DFT results

MgO4Sb2 [P42/mbc, no. 135] by r2SCAN => magnetic moment 0.00 μB/atom
2H-MoSe2 [P63/mmc] by vdW-DF3-opt2 => magnetic moment 0.00 μB/atom
Ag2KTe2 [I4/mmm, no. 139] by r2SCAN+rVV10 => magnetic moment 0.00 μB/atom
NbS2Br2 [C2/m] by r2SCAN+rVV10 => magnetic moment 0.00 μB/atom
palmierite-type Ba3Nb2O8 by HSEsol => magnetic moment 0.00 μB/atom
Sn3S4 [C2/m] by r2SCAN+rVV10 => magnetic moment 0.00 μB/atom
NaMg31Ge16 [I-43m] by r2SCAN => magnetic moment 0.00 μB/atom
B2Li2O10TeY2 [P21/c, no. 14] by r2SCAN => magnetic moment 0.00 μB/atom
Ca2O4Ru [Pbca, no. 61] by HSE06 => magnetic moment 0.00 μB/atom
B3O6Y [C2, no. 5] by r2SCAN => magnetic moment 0.00 μB/atom
Be2Nd2O7Si [P-421m, no. 113] by r2SCAN (remark: 4f moments left out) => magnetic moment 0.00 μB/atom [measured: saturation moment per atom = 0.2033 μB (2 K, field-saturated magnetisation at 12 T)]
GaTe2Tl [I4/mcm, no. 140] by HSE06 => magnetic moment 0.00 μB/atom
Ca4Sb2Te [I-42d, no. 122] by r2SCAN => magnetic moment 0.00 μB/atom
epsilon-Ag2O11V4 by r2SCAN => magnetic moment 0.00 μB/atom
C16Si15W [I-43m, no. 217] by r2SCAN => magnetic moment 0.00 μB/atom
Ca3MoO6 [R3] by r2SCAN => magnetic moment 0.00 μB/atom